First-principles data

Task: estimate the DFT (PBEsol) result for a (100) surface slab of ZrO2 (with a thickness of about 9 Å).
Answer: computed smallest direct gap 3.070 eV

Q: What does GLLB-SC give for a sheet of BN in Fmm2 (3 layers)?
A: The computed smallest direct gap is 7.044 eV.
As measured, BN (hexagonal (layered), P63/mmc) has a smallest direct gap of 6.42 eV (film, 300 K, photocurrent excitation spectroscopy).

Task: estimate the DFT (PBEsol) result for the (100) surface plane of Al5PAs4 in I-4m2, no. 119 (6.0 Å thick film).
Answer: computed smallest direct gap 0.501 eV

Q: What does HSEsol give for the (11-20) surface plane of PbSnSTe in R3m, no. 160 (4.4 Å thick film)?
A: The computed smallest direct gap is 1.923 eV.

Task: estimate the HSE06 hybrid DFT result for monoclinic NaOH.
Answer: computed smallest direct gap 4.836 eV

Q: What does r2SCAN meta-GGA give for a freestanding sheet of SbBr3 in C2/m, no. 12 (4 ML)?
A: The computed smallest direct gap is 2.523 eV.

Task: estimate the HSE06@PBE result for the (11-20) surface plane of GaAl2P2As in P3m1, no. 156 (3.9 Å thick film).
Answer: computed smallest direct gap 2.961 eV

Q: What does DFT (PBE) give for the (010) surface plane of LiNaO8Cl2 in Amm2, no. 38 (6.8 Å thick film)?
A: The computed smallest direct gap is 5.411 eV.

Task: estimate the DFT-LDA result for the (11-20) surface plane of InAgSe2 in P3m1, no. 156 (6.4 Å thick film).
Answer: computed smallest direct gap 0.919 eV
When bulk InAgSe2 (chalcopyrite, I-42d) is measured, the band gap is 1.24 eV (direct).

Q: What does DFT (PBEsol) give for the (100) surface of Mg5ZnO6 in C2/m (19.0 Å film)?
A: The computed smallest direct gap is 3.335 eV.

Q: What does r2SCAN meta-GGA give for the (001) surface plane of NaSbO2 in C2/c, no. 15 (8.7 Å thick film)?
A: The computed smallest direct gap is 2.413 eV.

Q: What does DFT-LDA give for the (11-20) surface of Pb2SSe in R-3m (8.5 Å film)?
A: The computed smallest direct gap is 1.113 eV.
When bulk PbS0.5Se0.5 (alloy, Fm-3m) is measured, the band gap is 0.33 eV (300 K).

Q: What does DFT (PBE) give for the (001) surface plane of rutile TiO2 (8.9 Å thick film)?
A: The computed smallest direct gap is 2.522 eV.
Experimentally, bulk TiO2 (rutile, P42/mnm) has a smallest direct gap of 3.2 eV.

Q: What does HSE06@PBE give for a freestanding sheet of alpha-SnSe in Pnma, no. 62 (1L)?
A: The computed smallest direct gap is 1.306 eV.
In the lab, bulk SnSe (Pnma) shows a smallest direct gap of 1.3 eV.

Task: estimate the r²SCAN+D3(BJ) result for the (010) surface plane of AlGaInAs3 in Imm2, no. 44 (8.3 Å thick film).
Answer: computed smallest direct gap 1.550 eV

Task: estimate the DFT (PBEsol) result for SnSiO4 in P21, no. 4.
Answer: computed smallest direct gap 2.999 eV

Task: estimate the AM05 result for the (0001) surface of β-Si3N4 in P63/m (5.8 Å film).
Answer: computed smallest direct gap 2.279 eV
In the lab, bulk Si3N4 (γ, spinel, Fd-3m) shows a band gap of 5.05 eV.

Q: What does PBE0@PBE give for the (110) surface plane of chalcopyrite MgSiN2 (8.1 Å thick film)?
A: The computed smallest direct gap is 4.719 eV.
When MgSiN2 (Pna21) is measured, the smallest direct gap is 6.35 eV (film, optical transmittance).

Task: estimate the r2SCAN meta-GGA result for HgSO4 in Pmn21, no. 31.
Answer: computed smallest direct gap 2.439 eV

Task: estimate the vdW-DF-cx result for the (010) surface of Sc2S3 in C2/m (16.4 Å film).
Answer: computed smallest direct gap 1.098 eV
Experimentally, bulk Sc2S3 (Fddd) has a band gap of 2.78 eV.

Q: What does DFT-LDA give for HfZrO4 in Pc?
A: The computed smallest direct gap is 4.058 eV.

Task: estimate the r²SCAN+D3(BJ) result for a freestanding sheet of GeS2 in P42/nmc, no. 137 (3 ML).
Answer: computed smallest direct gap 1.931 eV

Task: estimate the HSE06@PBE result for a freestanding sheet of ε-InSe in P-6m2, no. 187 (1L).
Answer: computed smallest direct gap 2.438 eV
Experimentally, InSe (P-6m2) has an optical gap of 1.9 eV (film, 2 layers, 300 K, photoluminescence).

Task: estimate the DFT (PBE) result for the (001) surface of Li4NF in I41/a (9.8 Å film).
Answer: computed smallest direct gap 1.048 eV

Task: estimate the DFT-LDA result for a freestanding sheet of AsI3 in P-31m, no. 162 (1L).
Answer: computed smallest direct gap 2.197 eV

Q: What does HSE06 hybrid DFT give for a freestanding sheet of rucklidgeite (Bi2PbTe4) (1L)?
A: The computed smallest direct gap is 1.624 eV.

Task: estimate the DFT-LDA result for the (001) surface of CaC2 in I4/mmm (9.5 Å film).
Answer: computed smallest direct gap 1.495 eV

Q: What does DFT (PBE) give for the (10-10) surface plane of AlN (8.1 Å thick film)?
A: The computed smallest direct gap is 2.644 eV.
Measurements on bulk AlN (2H, P63mc) find a band gap of 6.2 eV (direct).

Q: What does HSE06@PBE give for the (100) surface plane of Zn2CdS3 in I-4m2, no. 119 (7.9 Å thick film)?
A: The computed smallest direct gap is 2.948 eV.

Q: What does HSE06@PBE give for a freestanding sheet of GaS in R-3m, no. 166 (2 ML)?
A: The computed smallest direct gap is 2.871 eV.
Experiment gives GaS (3-layer polytype, R-3m) a band gap of 2.55 eV (film, room-temperature photoluminescence).

Q: What does HSE06 hybrid DFT give for a freestanding sheet of 1T-SnSSe (1L)?
A: The computed smallest direct gap is 2.142 eV.

Task: estimate the HSE06@PBE result for a freestanding sheet of Ga2SeS in P63mc, no. 186 (4 ML).
Answer: computed smallest direct gap 2.092 eV